Computed values

Compound & Space group & Case & Method & Remark & max. atomic spin moment m$_{s}$ [μB] & lab value \\
\hline
monoclinic manganous chloride & C2/m, #12 & - & DFT-HSE06 & - & 4.551 & - \\
crednerite CuMnO$_{2}$ & - & strained +3.6% in shear between [001] and [010] & DFT-r2SCAN & not the ground state & 3.311 & unstrained CuMnO2 (C2/m): ordered moment 3.03 μB (for Mn, 4 K, neutron powder diffraction) \\
cubic Ca1 Mn4 Ni3 O12 & Im-3, #204 & - & DFT-r2SCAN & - & 2.780 & - \\
α′-NaV$_{2}$O$_{5}$ & - & - & DFT-HSE06 & - & 0.628 & - \\